Calculated properties

crystal	space group	case	observed	theory	remark	result
CrOCl	-	sheet, +2.4% biaxial strain in its plane	-	DFT-PBEsol	-	largest atomic spin magnetic moment 2.439 Bohr magnetons; ΔE vs. the undeformed cell 12.63 meV per atom; mean in-plane stress (σxx + σyy)/2 (negative in compression) 4.003 N/m
intermetallic Ta3Mo	P4/mmm, tetragonal	-0.75% biaxial strain in the (001) plane	-	PET-OMAD-S (machine-learned potential)	without LO-TO splitting	top zone-centre optical mode 209 cm-1
yttrium tantalate (YTaO4)	P-4m2, tetragonal	at 5 GPa	YTaO4 (P2/c) at ambient pressure: volume 12.21 Å³/atom (diffraction)	DFT (LDA)	-	average volume per atom 10.7 Å3/atom
Ge2SiC	P3m1	+1.5% biaxial strain in the (0001) plane	-	PET-MAD-S 1.6 (machine-learned potential)	-	average volume per atom 16.8 Å3/atom
lanthanum yttrium aluminum oxide LaYAl2O6	R32, rhombohedral	+1% uniaxial strain along [0001]	-	DFT-PBE	-	mean ε_trans -0.173 %
niobium vanadium carbide Nb4VC5	R-3m, rhombohedral	-	-	MACE-MPA-0 (machine-learned potential)	-	average volume per atom 11.0 Å3/atom
rubidium chloride (RbCl)	Fm-3m, cubic	on the lattice of KCl	unstrained RbCl (Fm-3m): static permittivity 4.91	DFT-PBEsol	-	total (electronic + ionic) dielectric constant 4.4
hafnium titanium molybdenum silicide HfTiMo2Si8	Pm, monoclinic	-0.8% biaxial strain in the (100) plane	-	DFT-r2SCAN	-	unit-cell edge length a 7.124 Å; unit-cell edge length b 3.500 Å; c lattice constant 7.223 Å; calculated density 6.090 g/cm^3; average nearest-neighbor distance ⟨dNN⟩ 2.485 Å; shortest bond length from Ti to its first coordination sphere 2.556 Å
Bi2Sb4Se2Te7	C2/m	+0.8% uniaxial strain along [010]	-	PET-MAD-S 1.6+D3(BJ) (machine-learned potential)	-	average volume per atom 32.4 Å3/atom
CaCs2H2Cl2	P4/mmm, tetragonal	-	-	DFT (LDA)	-	electron band mass 1.07 mₑ
CdI2	-	sheet, +1.6% biaxial strain in its plane	-	DFT-PBEsol	-	electron affinity (EA) 3.90 eV
Pb4S2TeSe	Pm	-	-	rVV10	doubtful: the result may have an error that comes from the set-up or the analysis	mean radius of the first coordination shell around the lead site 3.051 Å
intermetallic PdPt	R-3m, rhombohedral	-	-	DFT (LDA)	-	density of states within about 0.2 eV of the Fermi energy 1.786 states/eV per atom; mean Fermi velocity ⟨vF⟩ 3.595 10⁵ m/s
B2 CoAl	Pm-3m	-	-	RPBE	-	average volume per atom 11.9 Å3/atom
Ti2La2O5Se	P4/mmm, tetragonal	-	-	MACE-MPA-0 (machine-learned potential)	-	lowest optical phonon frequency at Γ (imaginary shown as negative) -109.7 cm-1
tetragonal perovskite barium titanate	-	-	smallest direct gap 3.13 eV (tetragonal, single crystal, 298 K, from k^2 extrapolation, optical absorption edge)	DFT-PBE	-	calculated smallest direct gap 2.299 eV
hafnium titanium niobium nitride Hf3TiNb2N6	P-3m1, trigonal	-	-	DFT-PBEsol	-	average volume per atom 10.8 Å3/atom
WZ aluminum arsenide	-	on the lattice of GaAs	unstrained AlAs (zincblende, F-43m): bulk modulus 77 GPa	DFT-PBEsol	-	bulk elastic modulus 72 GPa
strontium niobium ruthenium oxide Sr2NbRuO6	I4/m, tetragonal	-	-	MACE-MPA-0 (machine-learned potential)	without LO-TO splitting	top zone-centre optical mode 683 cm-1
TaNbB2	Cc	-	-	DFT-PBEsol	-	calculated density 11.01 g/cm^3; average nearest-neighbor distance ⟨dNN⟩ 2.134 Å; unit-cell edge length a 9.258 Å; unit-cell edge length b 6.295 Å; c lattice constant 6.542 Å; conventional unit cell angle β 110.7 degrees
BiSbTe3	-	free-standing 2D crystal	-	DFT-r2SCAN	doubtful	ionization potential (IP) 5.36 eV
Mn3SSe2	C2/m, monoclinic	+1.5% biaxial strain in the (010) plane	-	DFT-PBEsol	-	largest atomic spin magnetic moment 4.097 Bohr magnetons; ΔE vs. the undeformed cell 3.218 meV per atom; average in-plane stress (tensile positive) 2.013 GPa
zinc germanium nitride (ZnGeN2)	R3m, rhombohedral	-	ZnGeN2 (Pna21): highest zone-centre phonon 785.9 cm⁻¹ (single crystal, polarized micro-Raman)	PET-OMat-S+D3(BJ) (machine-learned potential)	without LO-TO splitting	top zone-centre optical mode 752 cm-1
ordered Ge0.25Si0.75O2	P3, trigonal	-0.8% uniaxial strain along [0001]	-	PBE+D3(BJ)	-	calculated band gap 4.71 eV